Computed values

We ran r²SCAN on hafnium titanate (I4̄m2, no. 119) (at a pressure of 10 GPa) and found that its calculated smallest direct gap is 3.070 eV. We ran r²SCAN on Hf₂N₂O (I4/mmm, no. 139) and found that its calculated smallest direct gap is 2.703 eV. We ran PBE0 on Al4Te2SeS (Pm) and found that its calculated smallest direct gap is 2.905 eV. We ran r²SCAN on Pb2LaNbO6 (Pmm2) (-3% uniaxial strain along [001]) and found that its calculated smallest direct gap is 2.376 eV. When BaPbHf₂O₆ (P4/mmm, no. 123) (at a pressure of 5 GPa) is calculated with HSE06@PBE, the calculated smallest direct gap is 5.080 eV. When YAl₃O₆ (R3, no. 146) is calculated with HSE06, the calculated smallest direct gap is 6.838 eV. We ran HSE06@PBE on Cd₅HgS₅Se (P3m1, no. 156) and found that its calculated smallest direct gap is 1.354 eV. We ran HSE06@PBE on Ga₄TeSe₃ (P3m1, no. 156) (ε_[112̄0] = +0.75%, uniaxial) and found that its calculated smallest direct gap is 0.761 eV. We ran LDA on In₃GaSe₄ (P3m1, no. 156) (ε_[11̄00] = +2%, uniaxial) (remark: doubtful: the gap is so narrow that the bands may be crossed or inverted) and found that its calculated smallest direct gap is 0.051 eV. When hexagonal lithium iodate ((0001) biaxial strain, ε = +2%) is calculated with PW91, the calculated smallest direct gap is 2.808 eV. When BeMnPCl (Cm, no. 8) is calculated with LDA, the calculated smallest direct gap is 0.423 eV. When a 2D form of germanium(II) selenide (+1.6% in-plane uniaxial strain perpendicular to the shortest lattice vector, other dimensions fixed) is calculated with PBEsol, the calculated smallest direct gap is 2.386 eV. When CuPt-type InGaAs₂ is calculated with PBE0, the calculated smallest direct gap is 1.094 eV. Experimentally, Ga0.5In0.5As (alloy, F-43m) has a band gap of 0.81 eV. When digallium tetrachloride (Pnna, no. 52) ((001) biaxial strain, ε = +1.5%) is calculated with r²SCAN, the calculated smallest direct gap is 4.006 eV. We ran LDA on zinc-blende ZnS (F-43m) and found that its calculated smallest direct gap is 2.362 eV. Experiment gives it a band gap of 3.8 eV (sphalerite, p-type). When Na2SeO (P-6m2) is calculated with BLYP, the calculated smallest direct gap is 0.181 eV. When half-Heusler TiPtGe ((111) biaxial strain, ε = +0.5%) is calculated with HSE06, the calculated smallest direct gap is 2.551 eV. We ran revTPSS on Rb₂PdTe₂ (Immm, no. 71) and found that its calculated smallest direct gap is 1.456 eV. We ran B3LYP on Ge3Si (P-3m1) and found that its calculated smallest direct gap is 1.457 eV. When WSSe (Cm) (+1.6% biaxial strain in the (100) plane, other dimensions held) is calculated with PBE+D3(BJ), the calculated smallest direct gap is 1.170 eV. When WSSe (alloy, P63/mmc) is measured, the optical gap is 1.77 eV (1 layer, micro-photoluminescence peak). When a 2D form of tin monotelluride is calculated with HSE06@PBE, the calculated smallest direct gap is 0.767 eV. We ran HSE06@PBE on MgZn₂O₃ (Imm2, no. 44) ((001) biaxial strain, ε = +1%) and found that its calculated smallest direct gap is 3.144 eV. Measurements on MgZn2O3 (alloy, P63mc) find a band gap of 3.99 eV (film, optical transmission). We ran LAK on a sheet of MoSe2 (-1% biaxial strain in its plane) and found that its calculated smallest direct gap is 1.581 eV. When Ba₂SrHf₃O₉ (P4/mmm, no. 123) (same cell size and shape as Ba₂CaHf₃O₉) is calculated with PBE, the calculated smallest direct gap is 3.880 eV.